Formula & Space group & System & Theory & Remark & Total magnetic moment per atom [μB per atom] & observed \\
\hline
Fe₂Si & #69 & - & r2SCAN meta-GGA & - & 1.09 & - \\
Fe₂GeSi(001) surface & #4 & 4.6 Å slab & GGA-PBE & - & 0.96 & - \\
CrPbO₄(010) surface & #65 & 10.1 Å slab & GGA-PBEsol & - & 0.31 & - \\
bcc Fe(111) surface & #229 & 6.4 Å slab & RPBE & - & 2.39 & - \\
Co₂CaAs₂ & #139 & - & DFT-LDA & - & 0.25 & - \\
PdCo(11-20) surface & #187 & 4.0 Å slab & GGA-PBEsol & - & 1.15 & - \\
VHfO₄(010) surface & #65 & 6.6 Å slab & r2SCAN meta-GGA & - & 0.17 & - \\
CrOCl & - & 2D slab & RPBE+U & - & 1.00 & - \\
Mn₂PAs(010) surface & #26 & 17.7 Å slab & AM05 & - & 0.84 & - \\
thortveitite-type Mn₂P₂O₇ & - & - & HSE03 & - & 0.91 & - \\
LaMnSi2 & Cmcm & - & r2SCAN+rVV10 & - & 0.50 & net moment = 0.45 μB/atom (extrapolated to infinite field, at 4.2 K, by magnetic measurements, on a polycrystal) \\
Ti₂NiCoO₆ & #146 & - & HSE06 hybrid DFT & not the ground state & 0.50 & - \\
BaSrSbVO₆ & #216 & - & PBE+U & - & 0.20 & - \\
Mn₃Ge(0001) surface & #194 & 6.3 Å slab & GGA-PBE & - & 1.45 & - \\
CoFeMn(100) surface & #42 & 5.5 Å slab & GGA-PBEsol & doubtful & 2.13 & - \\
MnTa(100) surface & #65 & 9.6 Å slab & GGA-PBE & - & 0.83 & - \\